{"compound": "NiPdGeSi", "space_group": "Pmn21", "method": "DFT (PBEsol)", "electronic density of states near the Fermi level (within about 0.2 eV) [states/eV per atom]": 0.298}
{"compound": "tetragonal BiI₂", "space_group": "I4/mmm", "method": "PBE+D3(BJ)", "electronic density of states near the Fermi level (within about 0.2 eV) [states/eV per atom]": 0.577, "Fermi-surface average of vF [10⁵ m/s]": 5.322, "ħω_p (directional average) [eV]": 3.737, "in-plane Drude plasma frequency [eV]": 4.301, "unscreened plasma frequency along c [eV]": 2.214, "direction-averaged ρλ [10⁻¹⁶ Ω m²]": 20.50}
{"compound": "rhombohedral IrCu₆Al", "space_group": "R-3m", "method": "rSCAN", "electronic density of states near the Fermi level (within about 0.2 eV) [states/eV per atom]": 0.470}
{"compound": "Au", "expt.": "shear modulus = 28.5 GPa (polycrystal, hard-drawn), Young's modulus = 78.5 GPa (300 K), C11 = 192.5 GPa (single crystal, 300 K), C12 = 157 GPa (fcc, single crystal, 298 K)", "method": "DFT (PBEsol)", "electronic density of states near the Fermi level (within about 0.2 eV) [states/eV per atom]": 0.286, "Fermi-surface average of vF [10⁵ m/s]": 13.36, "Voigt–Reuss–Hill shear modulus [GPa]": 25.43, "polycrystalline Young's modulus (Hill) [GPa]": 72.73, "elastic constant C11 [GPa]": 191.9, "elastic constant C12 [GPa]": 163.6}